- non-polar orthorhombic (Pbcn) HfO2 with Nb on 12.5% of the cation sites and N on 6.25% of the anion sites, stress-free, one quasi-random Hf28Nb4O60N4 cell: HSE06 on r²SCAN+rVV10 geometries (remark: not checked against measurements) energy referenced to the polar Pca21 structure -15.3 meV per formula unit
- LaIn<sub>3</sub> (space group Pm-3m): r2SCAN meta-GGA lattice parameter a 4.769 Å; vs measured: a = 4.732 Å
- β-Si<sub>3</sub>N<sub>4</sub>(0001) with NH<sub>2</sub> and NH coverages of 6.0 and 6.0 nm⁻², etch step (*N)2SiF2 + COF2(g) → (*N)SiF3 + *N(COF) (COF2 breaking the Si-N back bond; once the site has reacted with 1 HF; the site also has a dative bond to *NH2), in-plane cell area of 1.50 nm²: r²SCAN+rVV10 (remark: this method missed its lab check on barriers) ΔE‡ relative to the adsorbed reactants 1.14 eV, transition-state energy minus the sum of the isolated reactant energies 0.66 eV, ΔE‡_rev 0.85 eV
- Nb<sub>2</sub>N (space group P-31m), H<sub>i</sub> migration: RPBE on rescaled r²SCAN geometries (remark: not checked against measurements; reaching this path from the most stable site may cost more) migration barrier for 3D diffusion without ZPE correction 0.93 eV, energy barrier to diffusion in 3D with zero-point vibrational energy from r2SCAN 1.01 eV